First-principles data

With PET-OMat-S (machine-learned potential), we obtain for LaTiFe4Si4 in C2/m (-1.5% uniaxial strain along [010]) a mean atomic volume of 14.5 Å³ per atom.

With rigid-ion Morse (force field), we obtain for rutile germanium(IV) oxide (under an applied pressure of 6 GPa) a mean atomic volume of 9.2 Å³ per atom. Experiment gives GeO2 (P42/mnm) at ambient pressure a volume of 9.22 Å³/atom (diffraction).

With DFT-PBE, we obtain for AuGaGeTe$_{4}$ in C2 a mean atomic volume of 31.8 Å³ per atom.

With PET-OMat-S+D3(BJ) (machine-learned potential), we obtain for HfSn3S8 in R-3m a mean atomic volume of 22.9 Å³ per atom.

With DFT-r2SCAN, we obtain for zirconium silicon sulfide (ZrSiS) in P4/nmm (under biaxial strain of +2.4% in the (001) plane) a mean atomic volume of 17.7 Å³ per atom. Experiment gives unstrained ZrSiS (P4/nmm) a volume of 16.86 Å³/atom (diffraction).

Calculations on Al2NP in P3m1 with r2SCAN+D3(BJ)-ATM yield a mean atomic volume of 13.7 Å³ per atom.

Calculations on TlGa$_{3}$AlP$_{5}$ in R3m with DFT-PBEsol yield a mean atomic volume of 21.4 Å³ per atom.

With SevenNet-l3i5 (machine-learned potential), we obtain for ordered ScIn$_{0.5}$Ga$_{0.5}$O$_{3}$ in P$\bar{6}$m2 a mean atomic volume of 12.4 Å³ per atom.

With vdW-DF2, we obtain for SnMgO$_{2}$ in P4mm a mean atomic volume of 19.8 Å³ per atom.

With DFT-PBEsol, we obtain for cubic lead(II) zirconate a mean atomic volume of 14.2 Å³ per atom. In the lab, PbZrO3 (Pbam) shows a volume of 14.25 Å³/atom (300 K, diffraction).

With DFT-PBE, we obtain for rock salt lithium hydride (under biaxial strain of -3% in the (111) plane) a mean atomic volume of 7.7 Å³ per atom. In experiments on unstrained LiH (Fm-3m), the volume is 8.16 Å³/atom (diffraction).

Calculations on ordered ZnIn$_{0.5}$Al$_{1.5}$O$_{4}$ in Cm (under biaxial strain of -1.5% in the (100) plane) with DFT-PBE yield a mean atomic volume of 10.6 Å³ per atom.

Calculations on ordered In$_{0.75}$Ga$_{0.25}$Te$_{0.5}$S$_{0.5}$ in P3m1 (under biaxial strain of -0.75% in the (0001) plane) with PBE+D3(BJ) yield a mean atomic volume of 29.1 Å³ per atom.

Calculations on Mo in Im-3m with DFT-PBE yield a mean atomic volume of 15.8 Å³ per atom. In experiments on Mo (Im-3m), the volume is 15.58 Å³/atom (diffraction).

Calculations on IrSi in Pm-3m with PW91 yield a mean atomic volume of 13.7 Å³ per atom. Experiment gives IrSi (Pnma) a volume of 13.99 Å³/atom (diffraction).

With DFT-r2SCAN, we obtain for CdMgTe2 in P3m1 a mean atomic volume of 34.5 Å³ per atom.

Calculations on NbAs in I41md with DFT-PBE yield a mean atomic volume of 17.8 Å³ per atom. Experimentally, it has a volume of 17.39 Å³/atom (diffraction).

Calculations on TiTaC$_{2}$ in R$\bar{3}$m with DFT-PBE yield a mean atomic volume of 10.8 Å³ per atom.

With PET-OMat-S (machine-learned potential), we obtain for CuPbH$_{3}$ in Pm$\bar{3}$m a mean atomic volume of 10.7 Å³ per atom.

Calculations on NbWTe₄ in P6̄m2, hexagonal with optB86b-vdW yield a mean atomic volume of 26.0 Å³ per atom.

Calculations on CaCdZnS$_{3}$ in P3m1 (under biaxial strain of +1% in the (0001) plane) with vdW-DF-C09 yield a mean atomic volume of 25.1 Å³ per atom.

With DFT-PBEsol, we obtain for MgPb in Pmma a mean atomic volume of 25.2 Å³ per atom.

Calculations on KLaZr$_{2}$O$_{6}$ in Fm$\bar{3}$m with AM05 yield a mean atomic volume of 14.1 Å³ per atom.

With PET-MAD-S 1.6 (machine-learned potential), we obtain for Zr$_{10}$Al$_{6}$O in P$\bar{3}$1m (under biaxial strain of -3.6% in the (11$\bar{2}$0) plane) a mean atomic volume of 18.6 Å³ per atom.

Calculations on InF3 in Pm-3m with DFT-PBE yield a mean atomic volume of 18.4 Å³ per atom. In the lab, InF3 (R-3c) shows a volume of 15.19 Å³/atom (diffraction).

With DFT-r2SCAN, we obtain for eta-Cu$_{2}$In (under an applied pressure of 2.5 GPa) a mean atomic volume of 14.6 Å³ per atom.

With DFT-r2SCAN, we obtain for CsCl-type CoGa a mean atomic volume of 11.5 Å³ per atom. In experiments on CoGa (Pm-3m), the volume is 11.92 Å³/atom (diffraction).

Calculations on MgFeO$_{3}$ in R$\bar{3}$ (under biaxial strain of -2% in the (0001) plane) with SevenNet-l3i5 (machine-learned potential) yield a mean atomic volume of 10.0 Å³ per atom.

Calculations on NbTi$_{3}$O$_{8}$ in R$\bar{3}$m (under an applied pressure of 2.5 GPa) with SevenNet-0 (machine-learned potential) yield a mean atomic volume of 9.6 Å³ per atom.

Calculations on Si$_{2}$GeO$_{6}$ in C2 with rigid-ion Morse (force field) yield a mean atomic volume of 13.7 Å³ per atom.

With DFT-PBEsol, we obtain for RbBi in P4/mmm a mean atomic volume of 35.3 Å³ per atom.

With DFT (LDA), we obtain for ordered Zr$_{0.5}$Ti$_{0.5}$S$_{2}$ in P$\bar{4}$m2 (under an applied pressure of 16 GPa) a mean atomic volume of 16.4 Å³ per atom.